[r²SCAN] AlMo3 (Immm): volume per atom = 15.4 Å³/atom
[MACE-MPA-0 (machine-learned potential)] VTaO5 (P2/m), 5 GPa: volume per atom = 12.5 Å³/atom; vs measured: VTaO5 (Pnma) at ambient pressure: volume 16.19 Å³/atom (diffraction)
[MACE-MPA-0 (machine-learned potential)] In3PAs2 (C222): volume per atom = 28.6 Å³/atom
[GGA-PBEsol] AlFe3H (Pm-3m): volume per atom = 9.6 Å³/atom